Simulation summary

rev-vdW-DF2 gives H₃TeCCl₃ [P2₁/c, #14] (uniaxial [010] strain of +2%) a volume of 18.7 Å³/atom. As measured, unstrained H3TeCCl3 (P21/c) has a volume of 18.84 Å³/atom (diffraction).
EAM (force field) predicts that CoPtPdNi [Pmmm, #47] has a volume of 12.9 Å³/atom.
GW (G₀W₀@LDA) gives HfZrO4 [P-4m2] (+1.6% biaxial strain in the (001) plane) a theoretical smallest direct gap of 5.819 eV.
PBE+D3(BJ) gives ordered Hg₀.₅Cd₀.₅S₀.₅Te₀.₅ [P3m1, #156] (uniaxial [11-20] strain of +0.75%) (remark: doubtful: the gap is so narrow that the bands may be crossed or inverted) a theoretical band gap of 0.02 eV.